Calculated properties

Formula & Symmetry & Theory & Volume [Å³/atom] & measured \\
\hline
Ra2PoO & P4/nmm & r²SCAN+rVV10 & 35.6 & - \\
Hf3Ag2 & I4/mmm & DFT (r2SCAN) & 19.9 & - \\
GaGeAsS & P3m1 & r²SCAN+rVV10 & 23.1 & - \\
sodium yttrium plutonium selenide Na₃Y₂PuSe₆ & C2/m & r²SCAN+rVV10 & 25.6 & - \\
intermetallic Mo₂NiPd₆ & Fmmm & DFT (r2SCAN) & 14.5 & - \\
strontium indium plutonium chloride SrInPuCl₆ & P-31c & r²SCAN+rVV10 & 32.9 & - \\
intermetallic ScHfRu & Amm2 & DFT (r2SCAN) & 18.8 & - \\
potassium tantalum fluoride KTaF₆ & P4₂/mcm & DFT (r2SCAN) & 16.8 & - \\
Sc5Ir2Au2 & Cmce & DFT (r2SCAN) & 19.8 & - \\
sodium lanthanum scandium telluride Na₃La₂ScTe₆ & C2/m & r²SCAN+rVV10 & 32.3 & - \\
strontium lanthanum telluride SrLa₂Te₃ & Immm & r²SCAN+rVV10 & 34.5 & - \\
FeSe2F2 & Cmmm & r²SCAN+rVV10 & 18.9 & - \\
intermetallic Ag₃Sn & Pmm2 & DFT (r2SCAN) & 19.1 & Ag3Sn (Pmmn): volume 18.49 Å³/atom (diffraction) \\
C₂H₁₆N₄O₁₈P₂U₂ & P-1 & r²SCAN+rVV10 & 10.2 & - \\
vanadium manganese boride VMnB₃ & Cmcm & DFT (r2SCAN) & 8.0 & - \\
intermetallic Hf₆Fe₅Rh & Immm & DFT (r2SCAN) & 15.8 & - \\